Simulation summary

| compound | symmetry | experimental value | functional | volume per atom [Å³/atom] |
|---|---|---|---|---|
| CaPdF6 | Fm-3m | CaPdF6 (R-3): volume 14.18 Å³/atom (diffraction) | PET-OMat-S (machine-learned potential) | 18.4 |
| MoNb | Fd-3m | - | TM | 16.5 |
| RbCdIrBr5Cl | P1 | - | DFT (r2SCAN) | 33.9 |
| Pd7Sn | Fm-3m | - | HSEsol | 14.9 |